Calculated properties

Crystal & Space group & System & observed & Theory & Result \\
\hline
4H-gold & - & - & Au (Fm-3m): volume = 16.88 Å³/atom (293 K, diffraction) & vdW-DF & mean atomic volume 18.8 A^3/atom \\
layered LiRhO2 & R-3m & -3% biaxial strain in the (0001) plane & - & MS2 & theoretical energy band gap 2.26 eV \\
calcium iodide & Pnnm, no. 58 & - & - & GGA-PBEsol & average electron effective mass 0.63 m_0 \\
ClFNa₂ & P4/mmm, no. 123 & - & - & GGA-PBEsol & mean atomic volume 17.9 A^3/atom \\
zinc-blende silicon carbide & - & at 4 GPa & SiC (cubic, F-43m) at ambient pressure: band gap = 2.39 eV (300 K) & GGA-PBE & theoretical energy band gap 1.35 eV \\
Sc2InYN4 & R-3m & - & - & PET-OMAD-S (machine-learned potential) & frequency of the lowest Γ-point optical mode (negative values denote imaginary frequencies) 101.2 cm⁻¹; isotropic average of the lattice thermal conductivity tensor at 300 K 9.431 W/m·K; phonon thermal conductivity perpendicular to the c-axis at 300 K 10.58 W/m·K; κL,c(300 K) 7.129 W/m·K; direction-averaged lattice contribution to the thermal conductivity at 300 K with every element isotopically pure 9.435 W/m·K \\
LaNbS₄ & C2/c, no. 15 & - & - & vdW-DF & theoretical minimum direct band gap 0.633 eV \\
CaCu5 & P6/mmm & on the lattice of SrCu5 & - & GGA-PBEsol & nearest-neighbor distance averaged over all atoms 2.568 angstrom; average distance from the Ca site to its 18 nearest neighbors 3.176 angstrom \\
C & Fd-3m & -0.8% biaxial strain in the (001) plane & unstrained C (Fd-3m): volume = 5.67 Å³/atom (293 K, diffraction) & SCC-DFTB (tight binding) & mean atomic volume 5.6 A^3/atom \\
zinc-blende aluminum arsenide & - & - & volume = 22.67 Å³/atom (diffraction) & revPBE & mean atomic volume 23.8 A^3/atom \\
AgIn₂LiTe₄ & I-4, no. 82 & - & - & PET-OMAD-S (machine-learned potential) & Hill-averaged shear modulus GH 14.05 GPa; E_VRH 36.91 GPa; max. Γ phonon freq. (computed cell) 331.0 cm⁻¹; energy of mixing ΔE_mix (reference states: AgInTe₂ and LiInTe₂, both in space group I-42d) -0.552 meV atom⁻¹; ν (Hill average) 0.313; longitudinal wave velocity of the polycrystalline aggregate 3.086 km/s \\
CaCd₂P₂ & P-3m1, no. 164 & +2.4% biaxial strain in the (0001) plane & - & PET-OMAD-S (machine-learned potential) & elastic strain energy 10.16 meV atom⁻¹; avg. in-plane stress (+ = tension) 3.041 GPa \\
TaNbSi & P3m1 & - & - & GGA-PBEsol & mean atomic volume 17.2 A^3/atom \\
Ge2Sn & I41/amd & - & - & GGA-PBEsol & formation energy per atom 0.05 eV per atom \\
calcite-type AlBO3 & R-3c & - & - & PET-OMAD-S (machine-learned potential) & elastic modulus C44 101.2 GPa; ν (Hill average) 0.232; longitudinal wave velocity of the polycrystalline aggregate 10.31 km/s; vt (polycrystal) 6.094 km/s; θD^el 1008 K \\
wurtzite ZnO & P63mc & +1% uniaxial strain along [0001] & unstrained ZnO (P63mc): volume = 11.90 Å³/atom (293 K, diffraction) & Tersoff (force field) & mean atomic volume 11.8 A^3/atom \\